| crystal | symmetry | case | method | remark | result | experiment |
|---|---|---|---|---|---|---|
| manganese(II) telluride | No. 194 | - | PBEsol | - | lattice parameter along the a axis 3.987 Å; length of lattice vector c 6.242 Å; density ρ 7.055 g/cm3; mean nearest-neighbour distance 2.781 Å | a = 4.12, c = 6.7 Å (NiAs type, composition may deviate from nominal), density 6.2 g/cm³ (hexagonal) |
| Al$_3$Ti$_2$ | No. 166 | - | SevenNet-l3i5 (machine-learned potential) | - | lowest zone-center optical phonon frequency (negative if imaginary) 49.95 1/cm | - |
| VWMo$_2$S$_8$ | No. 156 | on the lattice of NbWMo2S8 | PBE+D3(BJ) | - | DOS within ~0.4 eV of E$_F$ 0.151 states/eV per atom; electron spin polarization in an energy window around E$_F$ -25.48 %; largest atomic spin magnetic moment 0.763 Bohr magnetons | - |
| LiBiV$_4$O$_{12}$ | No. 2 | at 10 GPa | r2SCAN | - | distance from Li to its farthest first-shell neighbor 2.126 Å; volumetric change -8.961 % | - |
| ordered Mg$_{0.6}$Cd$_{0.2}$Hg$_{0.2}$S$_{0.2}$Se$_{0.8}$ | No. 6 | +1.2% biaxial strain in the (001) plane | MACE-MPA-0 (machine-learned potential) | - | cell volume per atom 28.1 Å³ per atom | - |
| KH2PO3S | Cm | -0.5% biaxial strain in the (010) plane | optB88-vdW | - | conduction-band effective mass 0.46 m₀ | - |
| orthorhombic tridymite (silicon dioxide) | No. 20 | +1.5% biaxial strain in the (001) plane | non-SCC DFTB (tight binding) | - | elastic strain energy 1.475 meV/atom; direction-averaged in-plane stress σ$_{ip}$ (positive for tension) 1.136 GPa | - |
| CoAu$_2$AgSn$_4$ | No. 10 | +0.5% uniaxial strain along [010] | PBEsol | - | net magnetic moment μ 0.04 μB/atom | - |
| GeBiSbS$_4$ | No. 160 | - | LDA | - | polycrystalline shear modulus in the Voigt-Reuss-Hill approximation 32.35 GPa; E$_{Hill}$ 79.66 GPa; C11 107.1 GPa; C12 32.61 GPa; C13 29.97 GPa | - |
| ordered In$_{0.5}$Ga$_{0.5}$Sb | No. 156 | - | PBEsol | - | polycrystalline shear modulus in the Voigt-Reuss-Hill approximation 23.98 GPa; E$_{Hill}$ 61.28 GPa; C11 79.23 GPa; C12 31.87 GPa; C13 23.36 GPa; C33 98.73 GPa | - |
| TiMo2ReS8 | P-6m2 | - | rev-vdW-DF2 | - | net magnetic moment μ 0.05 μB/atom | - |
| Hf3TiO8 | I-42m | - | PBEsol | - | computed smallest direct gap 3.510 eV | - |
| zinc telluride | - | -1.5% uniaxial strain along [110] | PBE | - | computed E$_g$ 1.03 eV | unstrained ZnTe (F-43m): band gap 2.26 eV (bulk) |
| Sn3SiC4 | P-43m | -1.6% biaxial strain in the (001) plane | LDA | - | density ρ 6.519 g/cm3; mean nearest-neighbour distance 1.991 Å; shortest Sn–neighbor distance in the first coordination shell 2.137 Å; distance from Sn to its farthest first-shell neighbor 2.141 Å; strain along the (001) plane normal 1.417 % | - |
| selenium | No. 152 | +1% uniaxial strain along [0001] | r2SCAN+D3(BJ) | doubtful: it relaxed to a cell whose proportions differ from the given one's by over 8% | computed smallest direct gap 1.173 eV | unstrained Se (P3221): smallest direct gap 1.95 eV (at an unstated temperature) |
| CdNi$_2$O$_4$ | No. 227 | +0.75% biaxial strain in the (110) plane | PBEsol | - | DOS within ~0.4 eV of E$_F$ 0.544 states/eV per atom; electron spin polarization in an energy window around E$_F$ 69.07 %; largest atomic spin magnetic moment 0.741 Bohr magnetons; elastic strain energy 0.627 meV/atom; direction-averaged in-plane stress σ$_{ip}$ (positive for tension) 1.461 GPa | - |
| GaAl$_5$Sb$_6$ | No. 8 | - | PBEsol | - | hole effective mass (harmonic mean over directions) 0.146 m₀ | - |
| niobium(V) oxide | No. 10 | - | r2SCAN | - | density ρ 4.566 g/cm3; mean nearest-neighbour distance 1.921 Å; lattice parameter along the a axis 3.837 Å; lattice constant b 3.850 Å; length of lattice vector c 6.775 Å; interaxial angle β in the conventional cell 105.0 deg | density 4.55 g/cm³ (H-Nb2O5), a = 21.08, b = 3.83, c = 19.33 Å (298 K, powder X-ray diffraction, on the paper's own axes) |
| Cu$_3$Au$_3$Sn$_2$ | No. 187 | - | PBEsol | - | formation energy -0.02 eV per atom | - |
| Y$_2$CdSe$_4$ | No. 156 | at 1 GPa | SevenNet-0 (machine-learned potential) | - | lowest zone-center optical phonon frequency (negative if imaginary) -27.94 1/cm | - |
| Mg5Zn | P2/m | - | PET-OMat-S (machine-learned potential) | - | cell volume per atom 21.2 Å³ per atom | - |
| Hf$_2$TiSe$_4$Te$_2$ | No. 156 | - | r2SCAN+rVV10 | doubtful: it includes the strain energy of another functional's geometry | formation energy -1.25 eV per atom | - |
| Ti$_2$NbMo$_3$ | No. 65 | +1.2% biaxial strain in the (001) plane | MACE-MPA-0 (machine-learned potential) | - | cell volume per atom 16.5 Å³ per atom | - |
| Ti$_4$C$_3$N | No. 221 | on the lattice of Zr4C3N | r2SCAN | - | DOS within ~0.2 eV of E$_F$ 0.281 states/eV per atom | - |